Na2Cu2Si4O11 (P-1): theory against experiment

### Volume
| source | value | notes |
|---|---|---|
| experiment | 13.62 Å³/atom | 298 K, diffraction |
| r²SCAN | 13.82 Å³/atom | calculated |
| r2SCAN+U | 13.79 Å³/atom | calculated |
| GGA-PBE | 14.48 Å³/atom | calculated |